Calculated properties

| Compound | Space group | System | Theory | Remark | Result | experiment |
|---|---|---|---|---|---|---|
| Ag2In4Ni2BiSb3 | C2 | - | DFT (PBEsol) | doubtful: the cell and its end members may not have kept one structure | energy of mixing from AgIn2NiBi2 and AgIn2NiSb2 in the F222 structure -3.124 meV/atom | - |
| full-Heusler VRu2Si | - | at 10 GPa | hybrid DFT (HSE06) | not the ground state | lowest optical phonon at the zone centre (negative if imaginary) 259.5 cm⁻¹ | - |
| SrAuCuSi2 (strontium gold copper silicide) | I-4m2 | uniaxial strain ∥ [001]: +1.6% | DFT (r2SCAN) | without LO-TO splitting | highest zone-center phonon frequency 343 cm⁻¹ | - |
| KVCl6 (potassium vanadium chloride) | R-3 | - | BEEF-vdW | without LO-TO splitting | highest zone-center phonon frequency 331 cm⁻¹ | - |
| LaPd2As2 (lanthanum palladium arsenide) | Fmmm | - | PET-OMAD-S (machine-learned potential) | - | elastic Debye temperature 241.5 K | LaPd2As2 (I4/mmm): Debye temperature = 261 K (calorimetric, low-temperature specific heat) |
| Nb3Rh | Pm-3n | +1% uniaxial strain along [110] | DFT (PBEsol) | - | lowest optical phonon at the zone centre (negative if imaginary) 105.2 cm⁻¹ | - |
| Ru3Mo3N4 (ruthenium molybdenum nitride) | P4mm | - | vdW-DF-cx | - | net magnetic moment 0.0 μB per atom | - |
| SnSi5C6 | Pmm2 | - | DFT (PBEsol) | - | mean electron effective mass 0.29 electron masses | - |
| epsilon-dititanium nitride | P4_2/mnm | uniaxial strain ∥ [110]: +0.75% | PET-OMat-S (machine-learned potential) | without LO-TO splitting | highest zone-center phonon frequency 617 cm⁻¹ | - |
| ZnAl2HfN4 | I-42m | - | DFT (PBEsol) | - | volume 12 Å³ per atom | - |
| In2Ga2AlN5 (indium gallium aluminum nitride) | I-4m2 | - | DFT (r2SCAN) | - | mean electron effective mass 0.14 electron masses | - |
| InGaAl2Sb2As2 | Cm | - | DFT (r2SCAN) | - | transverse speed of sound in a polycrystal 2.085 km/s; elastic Debye temperature 247.7 K | - |
| TaNbW2C2 (tantalum niobium tungsten carbide) | Pm | - | DFT (PBEsol) | - | resistivity at 300 K 12 μΩ cm | - |
| Al7N3Sb4 | R3 | cell parameters taken from Ga7N3Sb4 | hybrid DFT (HSE06) | - | calculated band gap 1.2 eV | - |
| H4MgCdO4 | P1 | - | DFT-LDA | doubtful | hole mass (harmonic mean over directions) 1.193 m_e | - |
| Ba3Au2Zn2As4 (barium gold zinc arsenide) | P-3m1 | ε = +3% along [1-100], all other strain components zero | SevenNet-l3i5 (machine-learned potential) | - | lowest optical phonon at the zone centre (negative if imaginary) 27.06 cm⁻¹ | - |
| CsBrF2 | Pnnm | +0.5% equibiaxial strain in (010) | DFT (PBEsol) | - | static dielectric constant 6 | - |
| intermetallic LaY2Ga | Pmm2 | - | DFT (PBEsol) | - | density of states within about 0.2 eV of the Fermi level 1.378 states/eV per atom; mean Fermi velocity 1.999 10⁵ m/s; shear modulus (Hill average) 14.53 GPa; Young's modulus (Hill average) 38.90 GPa; Drude plasma energy (mean over directions) 2.980 eV; resistivity times mean free path, ρλ (mean over directions) 16.37 10⁻¹⁶ Ω m² | - |
| Cs2K2Na3LiTe4 | Fmm2 | - | vdW-DF2 | - | volume 39 Å³ per atom | - |
| trigonal AgC2N3 | P3121 | - | r2SCAN+D4 | - | lowest optical phonon at the zone centre (negative if imaginary) 13.04 cm⁻¹; mean electronic relative permittivity 3.770; long-wavelength refractive index (mean over directions) 1.942; birefringence (extraordinary less ordinary index) 0.640 | - |
| NdTaSbO | P4/nmm | - | PBEsol+U | - | net magnetic moment 0.7 μB per atom | - |
| LiRbHgTe (lithium rubidium mercury telluride) | F-43m | - | WC | - | lowest optical phonon at the zone centre (negative if imaginary) 45.43 cm⁻¹ | - |
| ZnRh2In | Fm-3m | - | DFT (PBEsol) | without LO-TO splitting | highest zone-center phonon frequency 211 cm⁻¹ | - |
| Ge2Si | I4_1/amd | +1% equibiaxial strain in (110) | GFN1-xTB (tight binding) | - | volume 24 Å³ per atom | - |
| In3Ga2P3As2 | Imm2 | +1% equibiaxial strain in (001) | DFT (r2SCAN) | - | volume 25 Å³ per atom | - |
| CaLaIn4 | Imm2 | -1% uniaxial strain along [100] | rVV10 | - | calculated band gap 0.0 eV | - |
| intermetallic Ba2NiCd | R3m | - | hybrid DFT (HSE06) | - | lowest optical phonon at the zone centre (negative if imaginary) 44.08 cm⁻¹ | - |
| YScIn2N4 (yttrium scandium indium nitride) | P-42m | - | RS-DDH | - | calculated band gap 1.9 eV | - |
| CaYC4 | Cmmm | - | DFT (r2SCAN) | - | longest distance from Y to its first shell of neighbours 2.718 Å | - |
| FrAu2CuS2 | C2/m | - | DFT (r2SCAN) | without LO-TO splitting | highest zone-center phonon frequency 391 cm⁻¹ | - |
| SbAsOS2 | Cmc21 | - | rVV10 | - | volume 22 Å³ per atom | - |
| B3 beryllium sulfide | - | +1% equibiaxial strain in (110) | G0W0+BSE | - | refractive index at 589 nm with excitons 2.457 | - |